Simulation summary

- monoclinic TaCl5 (#12): r2SCAN0 cell volume per atom 28.9 Å³/atom [measured: volume = 26.38 Å³/atom (193 K, diffraction)]
- orthorhombic LaGaO3 (#62): PBE0 cell volume per atom 11.8 Å³/atom [measured: volume = 11.74 Å³/atom (diffraction)]
- CsSbS2 (P21/c): HSEsol cell volume per atom 31.9 Å³/atom [measured: volume = 32.64 Å³/atom (diffraction)]
- orthorhombic HoAu3 (#59): OFR2 cell volume per atom 19.1 Å³/atom [measured: volume = 19.13 Å³/atom (diffraction)]